Compound & Symmetry & Case & Method & Remark & Volume per atom [A^3/atom] & experimental value \\
\hline
HfSnSSe₃ & P3m1 & at 1.5 gigapascals & r2SCAN+rVV10 & - & 24.0 & - \\
MoCuNi2 & I4/mmm & - & LAK & - & 12.5 & - \\
PtPbSbO6 & P312 & - & PBEsol & - & 13.5 & - \\
Sn₂Hg₃Se₂Te₃ & R3m & - & r2SCAN & - & 27.8 & - \\
Ba3Ga2O6 & I4/mmm & - & r2SCAN & - & 15.4 & - \\
Nb6C2ON3 & Cm & - & r2SCAN+SOC & - & 11.7 & - \\
InSnSb & P3m1 & - & PBEsol & - & 28.2 & - \\
FrNa2AsS4 & I-42m & - & SCAN & - & 28.8 & - \\
Lu₃GaAlN₅ & I4mm & - & MS-B86bl & - & 12.2 & - \\
wurtzite ZnTe & P6₃mc & [0001] axis strained uniaxially by +1.5% & bond-order (force field) & - & 27.6 & unstrained ZnTe (P63mc): volume = 27.59 Å³/atom (diffraction) \\
MgLaAg₂ & R3̄m & - & r2SCAN+SOC & - & 24.0 & - \\
LaNi2Si & Pmmn & - & r2SCAN & - & 17.5 & LaNi2Si (R-3m): volume = 17.63 Å³/atom (293 K, diffraction) \\
PtRh₂ & P3̄m1 & - & r2SCAN+rVV10 & - & 14.2 & - \\
LiCuC₂ & P4/mmm & - & rev-vdW-DF2 & - & 13.7 & - \\
La₂ZrScGe₂ & Immm & - & PET-OMat-S (machine-learned potential) & - & 25.8 & - \\
ZrCuAl₂ & P4/mmm & - & LDA & - & 15.5 & - \\
TaNi₅ & Cmmm & - & EAM (force field) & - & 11.6 & - \\
Hg3SSeTe & P3m1 & - & PET-OMat-S (machine-learned potential) & - & 31.5 & - \\
HfNiCuIn & F4̄3m & - & PBEsol & - & 15.3 & - \\
TiPtHg & P4/nmm & - & HSE12s & - & 17.8 & - \\
LiCu₃SSe & P3m1 & - & MS0 & - & 20.5 & - \\
LaRhGa₃ & Fmm2 & - & PBEsol & - & 19.3 & - \\
TaTiSi4 & C2/m & - & PBEsol & - & 14.2 & - \\
MgZnSeTe & R3m & +0.8% biaxial strain parallel to (0001) & SevenNet-l3i5 (machine-learned potential) & - & 28.8 & - \\
Be₄ZrTi & Immm & +1% biaxial strain parallel to (001) & HSE06 & - & 12.6 & - \\
InSn & P4/mmm & at 2 GPa & optB88-vdW & - & 27.9 & - \\
NaCuS & F4̄3m & - & mBEEF & - & 17.6 & - \\
NaRhF₆ & R3̄ & - & r2SCAN & doubtful: two programs disagree under PBEsol & 14.0 & - \\
CsZnTlF₄ & I4mm & - & PBEsol & - & 18.0 & - \\
CsLaCdTe₃ & Cmcm & - & PBEsol & - & 38.6 & volume = 39.28 Å³/atom (293 K, diffraction) \\
Hf₂CrN & P6₃/mmc & - & MACE-MPA-0 (machine-learned potential) & not the ground state & 15.1 & - \\
V₃MoSi₂ & Fmm2 & - & PBEsol & - & 13.3 & - \\